Computed values

According to DSH, Sn_Ga in AlGaNiO4 in Imma (sublattice concentration 1/4) (remark: not the ground state; doubtful: the moment doesn't fit the electron count, so bands are partly filled on this k-mesh) has a calculated widest gap near the Fermi level of 2.952 eV, a calculated gap between filled and empty levels of 0.000 eV, a net spin moment of the cell of 8 μB and a largest spin moment on one atom of 1.794 μB. According to LDA, neutral Al_Nb in AlNbO4 in F-43m (24 atoms per supercell) has a calculated widest gap near the Fermi level of 4.025 eV and a calculated gap between filled and empty levels of 0.000 eV. Experimentally, undoped SZn (phase not stated) has a band gap of 3.6 eV (300 K). At the HSE06 level, C_S (site 4 of 5) in 15R-SZn (5% C doping) shows a calculated widest gap near the Fermi level of 2.949 eV and a calculated gap between filled and empty levels of 0.000 eV. In the lab, undoped InN (zincblende, F-43m) shows a band gap of 0.61 eV (direct). At the MN15 level, Nb substituting for In in InN in F-43m (1 in 16) shows a calculated widest gap near the Fermi level of 0.591 eV and a calculated gap between filled and empty levels of 0.000 eV. At the r²SCAN+D3(BJ) level, neutral Vac_F (site 2 of 3) in CsF7Y2 in Cmmm (40 atoms per supercell) shows a calculated widest gap near the Fermi level of 4.929 eV and a calculated gap between filled and empty levels of 1.248 eV. At the PBEsol level, neutral Vac_Al (next to 1 As and 3 P) in AlAs2Ga2P in P3m1 (48 atoms per supercell) (remark: doubtful: the moment doesn't fit the electron count, so bands are partly filled on this k-mesh) shows a calculated widest gap near the Fermi level of 0.745 eV and a calculated gap between filled and empty levels of 0.000 eV. According to GW (G0W0 from r²SCAN), a neutral Te vacancy (site 5 of 9) in Zn10STe9 in P1 (40-atom cell) has a calculated widest gap near the Fermi level of 1.770 eV and a calculated gap between filled and empty levels of 1.770 eV. According to GW (G0W0 from r²SCAN), a neutral Ti interstitial in In2TiO5 in Cmcm (32-atom cell) has a calculated widest gap near the Fermi level of 1.438 eV and a calculated gap between filled and empty levels of 0.815 eV. According to r²SCAN+rVV10+SOC, Br4InOTa in P1 has a calculated widest gap near the Fermi level of 0.971 eV and a calculated gap between filled and empty levels of 0.971 eV. Experiment gives BaO3Ti (P4mm) a band gap of 3.2 eV. According to HSE06, orthorhombic BaO3Ti has a calculated widest gap near the Fermi level of 3.747 eV and a calculated gap between filled and empty levels of 3.747 eV. According to r²SCAN+rVV10, a neutral Se vacancy (site 7 of 8) in a sheet of Mo5Se8Te2 (30-atom cell) has a calculated widest gap near the Fermi level of 0.873 eV and a calculated gap between filled and empty levels of 0.873 eV. According to HSE06, AsPSnZn in I212121 has a calculated widest gap near the Fermi level of 1.173 eV and a calculated gap between filled and empty levels of 1.173 eV. According to DD-r²SCANH, As substituting for O (next to 1 Bi and 2 Mg) in MgBi2O4 in C2/m (1 in 16) has a calculated widest gap near the Fermi level of 1.371 eV, a calculated gap between filled and empty levels of 1.371 eV, a net spin moment of the cell of 1 μB and a largest spin moment on one atom of 0.526 μB. According to CAM-B3LYP, Hg_Al (site 2 of 6) in Al6InN8Y in Pm (sublattice concentration 1/12) (remark: doubtful: the run may have ended in a false, metastable or unconverged electronic or spin state) has a calculated widest gap near the Fermi level of 1.730 eV and a calculated gap between filled and empty levels of 0.000 eV. Experimentally, undoped ZrSiO4 (body-centred tetragonal, I41/amd) has a band gap of 6.5 eV (approximate). According to r2SCAN, Pd substituting for Si in ZrSiO4 in I41/amd (1 in 6) has a calculated widest gap near the Fermi level of 2.603 eV and a calculated gap between filled and empty levels of 0.958 eV. In the lab, O5Ta2 (phase not stated) shows a band gap of 4.0 eV (n-type). At the HSE06 level, O5Ta2 in Pmmn shows a calculated widest gap near the Fermi level of 3.789 eV and a calculated gap between filled and empty levels of 3.789 eV.